Calculated properties

Crystal & Space group & Case & Functional & Remark & Result & expt. \\
\hline
LiNbO2 & P63/mmc & +1% biaxial strain in the (11-20) plane & optB88-vdW & - & m$_e$* 1.52 m0 & - \\
cubic diamond (carbon) & - & - & PBEsol+D3(BJ) & without LO-TO splitting & highest optical phonon frequency at Γ 1320 cm^-1 & highest zone-centre phonon = 1332 cm⁻¹ (diamond, single crystal, T2g, Raman) \\
V2O5 & I4/mmm & on the lattice of Ta2O5 & DFT-PBE & - & DOS within ~0.2 eV of E$_F$ 0.370 states/eV per atom; maximum site-projected spin moment 0.220 μB & - \\
rhombohedral CoPd & R-3m, #166 & at 3 GPa & MACE-MPA-0 (machine-learned potential) & - & atomic volume 13.2 Å³/atom & - \\
monoclinic HfSiO$_4$ (hafnium silicate) & P2$_1$, #4 & - & DFT-PBEsol & doubtful & theoretical density 3.260 g/cm³; Hf-site bond length averaged over the 4 nearest neighbours 1.923 angstrom & HfSiO4 (tetragonal, I41/amd): density = 7 g/cm³ (298 K) \\
cubic gallium phosphide & - & - & DFT-PBE & - & atomic volume 20.9 Å³/atom & volume = 20.24 Å³/atom (diffraction) \\
MgPb4S3Se2 & Cm & +3% shear strain between [001] and [010] & DFT (r2SCAN) & - & computed E$_{gap}$ 0.88 eV & - \\
C15 CaAl2 & Fd-3m & - & PBEsol+D3 & - & computed E$_{gap}$ 0.00 eV & - \\
orthorhombic Mg$_4$Fe$_2$O$_7$ & Cmce, #64 & - & DFT (r2SCAN) & - & maximum site-projected spin moment 3.950 μB & - \\
In3Ga2N5 & Cm & - & PET-OMat-S (machine-learned potential) & without LO-TO splitting & highest optical phonon frequency at Γ 609 cm^-1 & - \\
bct indium & - & - & MACE-MPA-0 (machine-learned potential) & doubtful & atomic volume 27.2 Å³/atom & volume = 26.14 Å³/atom (diffraction) \\
tetragonal Sr$_2$TiPbO$_6$ & P4/mmm, #123 & - & DFT-PBEsol & doubtful & direction-averaged hole mass m$_h$ (harmonic mean) 1.189 m0 & - \\
zirconium carbosulfide MAX phase & P6$_3$/mmc, #194 & +1.2% biaxial strain in the (11-20) plane & DFT (r2SCAN) & - & atomic volume 15.8 Å³/atom & unstrained Zr2CS (P63/mmc): volume = 15.12 Å³/atom (diffraction) \\
tetragonal Mn$_2$FeNi & P4/mmm, #123 & +1% biaxial strain in the (100) plane & DFT-PBEsol & doubtful & computed E$_{gap}$ 0.00 eV & - \\
monoclinic NbOI$_2$ (niobium oxide diiodide) & C2, #5 & - & r2SCAN+rVV10 & - & atomic volume 27.1 Å³/atom & - \\
Ta3SbO10 & P4mm & - & DFT-PBEsol & - & computed E$_{gap}$ 1.39 eV & - \\
orthorhombic ordered Ti$_{0.5}$Zr$_{0.5}$WSi$_2$ & Pmm2, #25 & - & DFT-PBE & - & DOS within ~0.2 eV of E$_F$ 0.408 states/eV per atom & - \\
rhombohedral KO$_3$Br & R3m, #160 & +1.5% shear strain between [0001] and [11-20] & DFT-PBEsol & - & lowest q = 0 optical phonon frequency ν$_{opt}$ (minus sign if imaginary) 98.85 cm^-1; mean clamped-ion dielectric constant 3.057; static refractive index n(0) averaged over directions 1.748 & unstrained KO3Br (trigonal, R3m): refractive index = 1.678 (at 589 nm, in the basal plane) \\
rhombohedral ordered In$_{0.25}$Al$_{0.75}$P$_{0.5}$As$_{0.5}$ & R3m, #160 & at 2 GPa & DFT-PBEsol & - & m$_e$* 0.33 m0 & - \\
HfPtS$_2$Te$_2$ & - & two-dimensional structure, +3% uniaxial strain in its plane, at right angles to a shortest lattice vector, other dimensions held & DFT (r2SCAN) & doubtful & E$_{vac}$ − E$_{VBM}$ 4.64 eV & - \\
rhombohedral ordered Mg$_{0.4}$Zn$_{0.6}$O & R-3m, #166 & -1% uniaxial strain along [11-20] & rigid-ion Morse (force field) & - & atomic volume 9.2 Å³/atom & - \\
cubic SnTe$_2$O$_6$ & Pa-3, #205 & - & HSE06@PBE & - & computed E$_{gap}$ 5.26 eV & - \\
low quartz (silica) & - & -1% biaxial strain in the (0001) plane & r2SCAN+D3(BJ) & - & computed E$_{gap}$ 6.52 eV & unstrained SiO2 (quartz, P3121): band gap = 9.0 eV (approximate) \\
InBiSb$_4$Se$_6$Te$_3$ & - & two-dimensional structure, +4.8% biaxial strain in its plane & DFT-PBE & - & computed E$_{gap}$ 0.61 eV & - \\